Computed values

WC-type TaC (P-6m2) by PET-MAD-S 1.6 (machine-learned potential) -> average volume per atom 11.6 Å³ per atom; vs experiment: TaC (Fm-3m): volume = 11.04 Å³/atom (diffraction)
Ni6As2P (P-6) by PBEsol -> average volume per atom 11.7 Å³ per atom
BiCu (P6₃/mmc) by PET-OMAD-S (machine-learned potential) -> average volume per atom 20.7 Å³ per atom
Li2BaGa2 (I4/mmm) by PET-OMat-S (machine-learned potential) -> average volume per atom 24.4 Å³ per atom
Cd₂ZnMg₃S₃Se₃ (Cm) by PBE -> average volume per atom 25.3 Å³ per atom
NbTaHfC₃ (Imm2) by PET-MAD-S 1.6 (machine-learned potential) -> average volume per atom 11.5 Å³ per atom
Mg2TeSe (P-4m2) by MACE-MPA-0 (machine-learned potential) -> average volume per atom 30.4 Å³ per atom
TaAsP (C2/m) by r²SCAN -> average volume per atom 17.1 Å³ per atom
CdBaSbF (P4/nmm) by PET-OMat-S (machine-learned potential) -> average volume per atom 26.8 Å³ per atom; vs experiment: volume = 25.53 Å³/atom (200 K, diffraction)
PbSn₂Sr (P4/mmm) by MACE-MPA-0 (machine-learned potential) -> average volume per atom 30.1 Å³ per atom
Na (R3̄m) by WC -> average volume per atom 36.5 Å³ per atom; vs experiment: Na (Im-3m): volume = 37.71 Å³/atom (5 K, diffraction)
Na₄SeO₅ (P1̄) by MACE-MPA-0 (machine-learned potential) -> average volume per atom 13.2 Å³ per atom